Computed values

rigid-ion Morse (force field) run on K2NiF4-type Ca2SiO4 (space group I4/mmm), +2% biaxial strain in the (110) plane finished: cell volume per atom = 11 A^3/atom; vs experiment: unstrained Ca2SiO4 (P21/c): volume 12.36 Å³/atom (diffraction)
PBE+D3(BJ) run on trigonal W₂SSe₃ (space group P3m1) finished: cell volume per atom = 19 A^3/atom
DFT (PBEsol) run on SbAsNb2O8 (space group P1) finished: cell volume per atom = 13 A^3/atom
DFT (PBE) run on Pt3NiGe2Si2 (space group Pm), +3.6% uniaxial strain along [010] finished: cell volume per atom = 16 A^3/atom
DFT (PBEsol) run on LiAs (space group P63/mmc) finished: cell volume per atom = 16 A^3/atom; vs experiment: LiAs (P21/c): volume 18.01 Å³/atom (diffraction)
DFT-LDA run on GeSi4C5 (space group R3m), at 1 GPa finished: cell volume per atom = 11 A^3/atom
PBE+U run on MnIn2O4 (space group Fd-3m) finished: cell volume per atom = 14 A^3/atom
DFT (PBE) run on monoclinic In₄AlP₃Sb₂ (space group Cm) finished: cell volume per atom = 29 A^3/atom
PBE+D3(BJ) run on gamma-copper(I) bromide, +2% uniaxial strain along [111] finished: cell volume per atom = 23 A^3/atom; vs experiment: unstrained CuBr (F-43m): volume 23.03 Å³/atom (diffraction)
RPBE run on trigonal Al₂PAs (space group P3m1), +1% uniaxial strain along [0001] finished: cell volume per atom = 23 A^3/atom
DFT (PBEsol) run on cubic MnAuNiIn (space group F4̄3m) finished: cell volume per atom = 15 A^3/atom
DFT (PBE) run on tetragonal Pb₂SbF (space group P4/mmm) finished: cell volume per atom = 28 A^3/atom
DFT (PBE) run on cubic Ce₂CoZrO₆ (space group Fm3̄m) finished: cell volume per atom = 13 A^3/atom
DFT (PBEsol) run on tetragonal Co₂ZrSi₂ (space group I4/mmm) finished: cell volume per atom = 13 A^3/atom
DFT (PBEsol) run on rhombohedral lithium hexafluoroarsenate (space group R3̄) finished: cell volume per atom = 12 A^3/atom
r²SCAN+rVV10 run on orthorhombic germanium disulfide (space group Ibam) finished: cell volume per atom = 25 A^3/atom; vs experiment: GeS2 (I-42d): volume 22.88 Å³/atom (diffraction)
PET-OMat-S (machine-learned potential) run on orthorhombic WMoIrAg (space group Pmm2), +0.8% uniaxial strain along [100] finished: cell volume per atom = 16 A^3/atom
DFT-LDA run on monoclinic SnSi₂O₆ (space group C2), -1% uniaxial strain along [100] finished: cell volume per atom = 13 A^3/atom
MACE-MPA-0 (machine-learned potential) run on K2PdC2 (space group P-3m1) finished: cell volume per atom = 24 A^3/atom
DFT (PBEsol) run on tetragonal hafnium oxide (space group P4₂/nmc) finished: cell volume per atom = 11 A^3/atom; vs experiment: HfO2 (P21/c): volume 11.53 Å³/atom (diffraction)
DFT (PBE) run on gray tin (tin), +1.6% uniaxial strain along [001] finished: cell volume per atom = 37 A^3/atom; vs experiment: unstrained Sn (Fd-3m): volume 34.19 Å³/atom (diffraction)
DFT (PBEsol) run on orthorhombic VNbO₄ (space group Cmmm), no spin finished: cell volume per atom = 11 A^3/atom
EAM (force field) run on tetragonal NiPtAg₂Cu₄ (space group P4/mmm), +1.2% biaxial strain in the (001) plane finished: cell volume per atom = 14 A^3/atom
DFT-LDA run on monoclinic Ge₈Si₇C (space group Cm), -1.6% uniaxial strain along [001] finished: cell volume per atom = 19 A^3/atom